Task: estimate the r2SCAN+rVV10 result for NiGa [P6/mmm].
Answer: density 7.76 g/cm³, cohesive energy 4.37 eV/atom and states at Fermi level 0.361 per eV per atom

Task: estimate the phonons alone in r2SCAN, at 300 K result for LaPdSiH [P4/nmm].
Answer: mean free path of electrons at 300 K in r2SCAN 5.2 nm

Q: What does GW (G0W0@r2SCAN) give for hexagonal LiMo2Te4F [P6_3/mmc, hexagonal] (start: r²SCAN)?
A: The calculated band gap is 1.3 eV.

When K2PtS2 (Immm) is measured, the volume is 23.82 Å³/atom (diffraction).
Task: estimate the r2SCAN result for K2PtS2 [Immm].
Answer: volume 24 Å³ per atom

Task: estimate the PBE result for tetragonal NaPoI [P4/nmm, tetragonal] (wavelength: 633, thickness: 10).
Answer: yellowness b* 2, chroma C* 3, share of sunlight that a flat surface absorbs 36 %, transmittance of daylight through a film 10 nm thick 94 %, width of the hyperbolic range of photon energy 2.90 eV and contrast of the reflectance between polarisations at 633 nm 85 points

Task: estimate the r2SCAN result for tetragonal Rh2CdIn [P4/mmm, tetragonal].
Answer: density 11.02 g/cm³, cohesive energy 3.97 eV/atom and states at Fermi level 0.367 per eV per atom

Experimentally, Li2ZnGe (F-43m) has a volume of 14.28 Å³/atom (diffraction).
Q: What does r2SCAN give for hexagonal Li2ZnGe [P6_3/mmc, hexagonal]?
A: The volume is 16 Å³ per atom.

Task: estimate the r2SCAN result for rhombohedral NaLiTa2O4 [R3m, rhombohedral] (temperature: 300).
Answer: lattice thermal conductivity in its best direction at 300 K by the Boltzmann equation in r2SCAN 33.22 W/(m K), lattice thermal conductivity in its worst direction at 300 K by the Boltzmann equation in r2SCAN 6.15 W/(m K), ratio of the best direction's lattice thermal conductivity to the worst's at 300 K by the Boltzmann equation in r2SCAN 5.40, mean lattice thermal conductivity with one isotope of each element at 300 K by the Boltzmann equation in r2SCAN 24.26 W/(m K), mean width of the phonons, as a share of their frequency, at 300 K by the Boltzmann equation in r2SCAN 1.7 % and share of the lattice thermal conductivity that is tunnelling between modes at 300 K by the Boltzmann equation in r2SCAN 1 %

Task: estimate the r2SCAN+rVV10 result for orthorhombic Cd3I4Cl2 [Pmmn, orthorhombic].
Answer: volume 33 Å³ per atom

Task: estimate the r2SCAN result for orthorhombic NbNS [Pmmn, orthorhombic].
Answer: density-of-states mass of the electrons 1.55 mₑ, electron mass in the lightest direction 0.19 mₑ, electrons' distance to the next band at their edge 0.26 eV, density-of-states mass of the holes 0.42 mₑ, hole mass in the lightest direction 0.14 mₑ and hole mass in the heaviest direction 3.15 mₑ

Q: What does r2SCAN give for orthorhombic NaPd3H2 [Cmmm, orthorhombic]?
A: The net moment is 0.0 μB per atom.

Q: What does r2SCAN give for orthorhombic CsKAsP2 [Fmmm, orthorhombic]?
A: The calculated least direct gap is 0.91 eV.